tungsten molybdenum rhenium sulfide WMo2ReS8 (Imm2), +2.4% biaxial strain in the (010) plane by PBE+D3(BJ) -> volume 17.8 Å³/atom
BAlN2 (P3m1) by RPBE -> volume 8.5 Å³/atom
IrRhCo2 intermetallic (Cm), +1% uniaxial strain along [010] by PBEsol -> volume 12.2 Å³/atom
sodium lithium zinc sulfide Na3LiZn2S4 (Imm2) by PBE -> volume 20.8 Å³/atom
Zr2CrSi6 (C222), -2.4% biaxial strain in the (100) plane by MACE-MPA-0 (machine-learned potential) -> volume 14.5 Å³/atom
ruthenium bromide RuBr3 (P6_3/mcm), -2.4% biaxial strain in the (0001) plane by r²SCAN+D3(BJ) -> volume 25.1 Å³/atom; vs experimental value: unstrained RuBr3 (P63/mcm): volume = 26.69 Å³/atom (293 K, diffraction)
cadmium mercury selenide CdHgSe2 (P-4m2), +1% biaxial strain in the (001) plane by Stillinger-Weber (force field) -> volume 28.2 Å³/atom
Y2Ti2O5S2 (I4/mmm), at 4 GPa by PET-MAD-S 1.6+D3(BJ) (machine-learned potential) -> volume 14.3 Å³/atom
calcium tantalum oxide CaTaO3 (I4/mcm) by LDA -> volume 11.9 Å³/atom
cubic perovskite CsMgF3, +3% uniaxial strain along [111] by PBE+D3(BJ) -> volume 15.2 Å³/atom
Co2FeMg (Fm-3m) by PBE -> volume 12.3 Å³/atom
stannite Cu2ZnSnS4, -1% uniaxial strain along [001] by PBE -> volume 20.4 Å³/atom; vs experimental value: unstrained Cu2ZnSnS4 (I-4): volume = 20.02 Å³/atom (293 K, diffraction)
LiNO3 (R3m) by rVV10 -> volume 10.9 Å³/atom
Cs2SnI6 double perovskite by PBE -> volume 48.5 Å³/atom; vs experimental value: volume = 43.67 Å³/atom (293 K, diffraction)
SrZrO3 (P4mm) by LAK -> volume 14.6 Å³/atom; vs experimental value: SrZrO3 (Pnma): volume = 13.79 Å³/atom (diffraction)
MnCoPtNi intermetallic (Pmmm), -1.5% biaxial strain in the (100) plane by PBEsol -> volume 11.7 Å³/atom
Al5NP4 (Imm2), +1.6% uniaxial strain along [010] by GFN1-xTB (tight binding) -> volume 19.7 Å³/atom
Ba3Al2In2 (Immm) by PET-MAD-S 1.6 (machine-learned potential) -> volume 36.7 Å³/atom
GeSb2Te4 (I-4m2) by LDA -> volume 30.2 Å³/atom
zinc blende SnC, -0.8% uniaxial strain along [110] by BLYP -> volume 17.7 Å³/atom
zirconium titanium vanadium nitride ZrTiVN3 (P3m1), +0.8% uniaxial strain along [1-100] by r2SCAN -> volume 10.1 Å³/atom
rock salt SnSb by PBE -> volume 29.7 Å³/atom; vs experimental value: volume = 28.79 Å³/atom (diffraction)
hafnium platinum selenide HfPtSe4 (C2/m), -1% biaxial strain in the (100) plane by r²SCAN+rVV10 -> volume 23.6 Å³/atom
CsHSO4 (P21/c), -1.5% biaxial strain in the (100) plane by PBE -> volume 17.3 Å³/atom; vs experimental value: unstrained CsHSO4 (P21/c): volume = 16.35 Å³/atom (diffraction)
titanium oxide TiO2 (P3_121), +0.5% uniaxial strain along [0001] by WC (remark: doubtful: the cells may differ in a second way, such as a distortion that only some of them made, so their differences needn't come from the stated change) -> volume 17.6 Å³/atom; vs experimental value: unstrained TiO2 (P42/mnm): volume = 10.38 Å³/atom (diffraction)
CsGeI2Br (P4/mmm) by PBEsol -> volume 37.9 Å³/atom
scandium gallium oxide ScGaO3 (P6_3/mmc) by PBEsol -> volume 11.0 Å³/atom
AgSbS2 (Pmmm), +1.6% biaxial strain in the (001) plane by PET-OMat-S (machine-learned potential) -> volume 25.7 Å³/atom; vs experimental value: unstrained AgSbS2 (C2/c): volume = 23.17 Å³/atom (diffraction)
Mo3Re7 intermetallic (P3m1), at 7.5 GPa by PBEsol -> volume 14.6 Å³/atom
HfTa2C2Si (P-3m1) by MACE-MPA-0 (machine-learned potential) -> volume 13.6 Å³/atom
zinc blende GaAs, +1% biaxial strain in the (001) plane by bond-order (force field) -> volume 23.0 Å³/atom; vs experimental value: unstrained GaAs (F-43m): volume = 22.59 Å³/atom (diffraction)
indium gallium phosphide In3GaP4 (P-43m) by PBE+D3(BJ) -> volume 24.2 Å³/atom